1. barium bismuth oxide Ba7Bi3O2 (No. 139), (001) face: r2SCAN (remark: on the Ba2O side of (001), nearest to Ba and Bi) activation barrier Ea for H2(ads) dissociation calculated with the r2SCAN functional 0.38 eV, r2SCAN H2(g) dissociative chemisorption barrier 0.27 eV, dissociative chemisorption energy of H2 with fragments on neighbouring sites at the r²SCAN level 0.18 eV, ETS(H2 dissociation, r²SCAN) 0.27 eV
2. Al1 Ge1 Pt3 Si1 (No. 14), (100) face: r2SCAN WF 4.88 eV
3. Br12 Pr7 S1 (No. 148): r2SCAN+rVV10 bulk modulus B0 27 GPa
4. Zr6Pt7Ga16 (Fm-3m): r2SCAN average volume per atom 16.6 A^3/atom
5. vanadium cadmium carbide V4Cd2C3 (No. 164): r2SCAN formation energy -0.43 eV atom⁻¹
6. iron oxide Fe2O3 (No. 12): the RPA on formation and cohesion (on r2SCAN's orbitals) (remark: from ferromagnetic bcc Fe and O2 molecules) E_f (RPA) -1.66 eV atom⁻¹ [measured: Fe2O3 (R-3c): formation enthalpy = -820 kJ/mol, or -1.7 eV/atom (heated to 1000 C)]
7. lanthanum bismuth magnesium oxide La4Bi2MgO4 (No. 64): HSE06 calculated min. direct gap 0.84 eV
8. tungsten sulfide WS2 (No. 190), (0001) face: r2SCAN+D4 ionization energy 5.61 eV [measured: WS2 (R3m): ionisation energy = 5.74 eV (film, 1 layer)]
9. titanium platinum nitride Ti13Pt19N6 (No. 221), (110) face: r2SCAN surface formation energy 2.07 J/m2
10. C2 Nb1 P1 Ta2 (No. 194): r2SCAN average volume per atom 12.6 A^3/atom
11. chromium vanadium rhenium oxide Cr22VReO72 (No. 8): r2SCAN+rVV10 average volume per atom 13.8 A^3/atom
12. Ba5 I2 O9 Ru2 (No. 166): HSE06 calculated band-gap energy 2.25 eV
13. magnesium hafnium nitride Mg2Hf5N8 (No. 12): r2SCAN average volume per atom 12.1 A^3/atom
14. Cd2Nb2O7 (Fd-3m): r2SCAN formation energy -2.35 eV atom⁻¹
15. sodium tantalum nitride NaTa2N3 (No. 164): r2SCAN formation energy -1.10 eV atom⁻¹
16. SnHPO3 (Cc): r2SCAN+rVV10 magnetic moment per atom 0.00 Bohr magnetons per atom
17. Al1 B1 Mg1 O5 Zn1 (No. 55), (001) face: r2SCAN surface formation energy 1.09 J/m2
18. P5 Pd4 S3 (No. 4), (010) face, slab: large: learned potential, on a structure that it relaxed and DFT didn't H adsorption energy from a machine-learned potential (geometry optimized with that potential, not DFT) -1.05 eV, S adsorption energy from a machine-learned potential (geometry optimized with that potential, not DFT) -0.22 eV, E_ads(H) − E_ads(S) from an MLIP (MLIP-relaxed structure, no DFT relaxation) -0.84 eV
19. neodymium rhodium antimonide NdRh6Sb4 (No. 187): r2SCAN D_calc 10.31 g/cm^3, energy above the lowest-energy combination of other phases -10 meV atom⁻¹, D(EF) 0.53 per eV per atom
20. t-Na3PS4: the study of doping limits (r2SCAN, against HSE06's band edges) depth of the n-type pinning level below the bottom of the conduction band 1.08 eV
21. Li6Bi7Te14 (R-3), (3-1-24) surface: r2SCAN+rVV10 WF 5.13 eV
22. Mn-Pt-Au compound Mn3Pt7Au2 (No. 20), (021) face: r2SCAN surface formation energy 1.65 J/m2
23. Al2Ge5O13 (P2/m): G0W0@r2SCAN calculated Eg,dir − Eg (G0W0, no excitonic effects) 0.00 eV
24. cryolite-type Na3CuF6 (No. 14): r2SCAN+U formation energy -2.51 eV atom⁻¹
25. Na3BeZn2P3 (Cmcm): r2SCAN formation energy -0.57 eV atom⁻¹
26. cesium ruthenium iridium arsenide CsRuIr2As3 (No. 11): r2SCAN magnetic moment per atom 0.00 Bohr magnetons per atom
27. O11 P2 W2 (No. 62), element: O: r2SCAN+U energy to create one oxygen vacancy on a crystal facet 3.30 eV
28. magnesium aluminum oxide Mg8Al16O31 (No. 160): HSE06 calculated min. direct gap 3.51 eV
29. Pd3 Se6 Te2 (No. 148): r2SCAN average volume per atom 23.4 A^3/atom
30. rubidium scandium hafnium nitride RbSc2Hf5N8 (No. 166), face: (1 0 13): r2SCAN Wulff area fraction of the main facet family 72 %, crystal elongation from the Wulff construction 1, sphericity of the Wulff shape 0.57, A_{1 0 13}/A_total in the Wulff construction 28 %
31. Tc-Ga-Al compound TcGaAl (No. 153), (0001) face: RPBE carbon adsorption energy calculated with the RPBE functional 1.99 eV
32. zirconium titanium nitride Zr2Ti3N6 (No. 12): r2SCAN magnetic moment per atom 0.00 Bohr magnetons per atom